First-principles data

RuCo<sub>2</sub>Ni<sub>2</sub>Si<sub>10</sub> [R3m] (under biaxial strain of -1.2% in the (0001) plane) was studied in MACE-MPA-0 (machine-learned potential), where its volume equals 13.4 Å³ per atom.
Within r2SCAN, Rb<sub>2</sub>SiH<sub>6</sub> [Fm-3m] is found to have a volume of 14.8 Å³ per atom.
C13H6F4O4Se [P212121] was studied in rVV10, where its volume equals 10.8 Å³ per atom.
Within vdW-DF3-opt1, C5H5N3O [P-1] (at 4 GPa) is found to have a volume of 7.8 Å³ per atom. In experiments on C5H5N3O (P-1) at ambient pressure, the volume is 9.62 Å³/atom (122 K, diffraction).
cubic spinel Ge<sub>2</sub>SiN<sub>4</sub> (under biaxial strain of -0.75% in the (001) plane) was studied in PBEsol, where its volume equals 9.3 Å³ per atom.
C<sub>4</sub>H<sub>10</sub>O [P1] was studied in LDA, where its volume equals 6.6 Å³ per atom. As measured, C4H10O (P1) has a volume of 7.99 Å³/atom (110 K, diffraction).
Within PBEsol, NbMoCu<sub>2</sub>Al<sub>4</sub> [C2] (remark: doubtful: it relaxed to a cell whose proportions differ from the given one's by over 8%) is found to have a volume of 14.4 Å³ per atom.
ordered InGaS<sub>0.5</sub>Se<sub>2.5</sub> [Cm] was studied in PET-MAD-S 1.6+D3(BJ) (machine-learned potential), where its volume equals 23.5 Å³ per atom.